First-principles data

In6P5As (P-4m2) | PBEsol | calculated energy gap: 0.37 eV
HfPtGe (No. 216), on the lattice of TiPtGe | GLLB-SC | calculated energy gap: 1.70 eV
K3RbSeS4 (R3m) | rev-vdW-DF2 | calculated energy gap: 1.33 eV
ordered InGa0.5Al0.5O3 (No. 146), +1% biaxial strain in the (11-20) plane | HSE06@PBE | calculated energy gap: 3.65 eV
HgGa2S4 (mercury thiogallate) (No. 40), +1.2% biaxial strain in the (001) plane | HSE06@PBE | calculated energy gap: 1.60 eV [experiment: unstrained HgGa2S4 (I-4): band gap 2.84 eV (300 K, same data interpreted as direct gap, unpolarized, optical measurements)]
ordered In0.25Ga0.75Te0.25Se0.75 (No. 156) | HSE06+D3(BJ) | calculated energy gap: 0.57 eV
BaCaNb2O6 (P4/mmm), on the lattice of SrCaNb2O6 | PBEsol | calculated energy gap: 0.00 eV
RbH8InN4 (No. 85), +1.5% biaxial strain in the (001) plane | PBE0@PBE | calculated energy gap: 4.55 eV
tetragonal PbTiO3 (P4mm) | PBEsol | calculated energy gap: 1.63 eV
Ir2PtNiSi4 (No. 6), +2.4% biaxial strain in the (100) plane | revTPSS | calculated energy gap: 0.00 eV
high-temperature γ-sodium disilicate | HSEsol | calculated energy gap: 5.73 eV
Tl2SrPbI6 (No. 12), -1.5% biaxial strain in the (001) plane | PBE | calculated energy gap: 2.41 eV
SnGeTi2O8 (P3), at 3 GPa | HSEsol | calculated energy gap: 5.38 eV
SiO2 (silica) (No. 181), -2.4% biaxial strain in the (11-20) plane | PBE0@PBE | calculated energy gap: 8.27 eV [experiment: unstrained SiO2 (amorphous): band gap 8.8 eV (photoconductivity threshold taken as the gap)]
Hg2ZnTe3 (No. 5), -1% biaxial strain in the (001) plane | PBE0@PBE | calculated energy gap: 1.73 eV
Ru4CoNiAl6 (No. 65) | LDA | calculated energy gap: 0.00 eV
Sc2InN3 (P-3m1), +1% biaxial strain in the (10-10) plane | PBEsol | calculated energy gap: 0.69 eV
BiSbS3, two-dimensional crystal | HSE06 | calculated energy gap: 1.29 eV
Rb2PdC2 (P-3m1), on the lattice of K2PdC2 | HSE06 | calculated energy gap: 2.60 eV
LaYGa2O6 (No. 155) | PBE0@PBE | calculated energy gap: 6.32 eV
rhodochrosite (manganese carbonate), -1.5% biaxial strain in the (10-10) plane | PBE | calculated energy gap: 2.27 eV
tetragonal double perovskite Sr2CdWO6 (No. 87) | BLYP | calculated energy gap: 3.06 eV
W2SSe3 (P3m1), -1.2% biaxial strain in the (0001) plane | PBE | calculated energy gap: 0.94 eV
ordered AgAl0.5Ga0.5Se2 (No. 39) | r2SCAN | calculated energy gap: 0.21 eV
PdSe2O5 (No. 15), -3% biaxial strain in the (010) plane | HSE06@PBE | calculated energy gap: 2.36 eV
Cd3Zn3P4 (P-43m), on the lattice of Mg3Zn3P4 | PBE | calculated energy gap: 0.00 eV [experiment: Zn1.5Cd1.5P2 (alloy, P42/nmc): band gap 1.06 eV (film, 300 K)]
zincblende gallium nitride | SCAN | calculated energy gap: 2.06 eV [experiment: band gap 3.3 eV (cubic)]
InGaZnO4 (R3m), -2% biaxial strain in the (0001) plane | PBEsol | calculated energy gap: 1.16 eV [experiment: unstrained InGaZnO4 (R-3m): band gap 3.5 eV (single crystal)]
PbCd3Se4 (Cm), +2.4% biaxial strain in the (100) plane | HSE06@PBE | calculated energy gap: 1.55 eV
ordered Ge0.25Si0.75 (No. 12) | PBE | calculated energy gap: 0.59 eV
Hf2NbCN2 (No. 71) | PBEsol | calculated energy gap: 0.00 eV
rocksalt magnesium oxide, +4.5% biaxial strain in the (111) plane, other dimensions held | HSE06@PBE | calculated energy gap: 5.42 eV [experiment: unstrained MgO (Fm-3m): band gap 7.6 eV]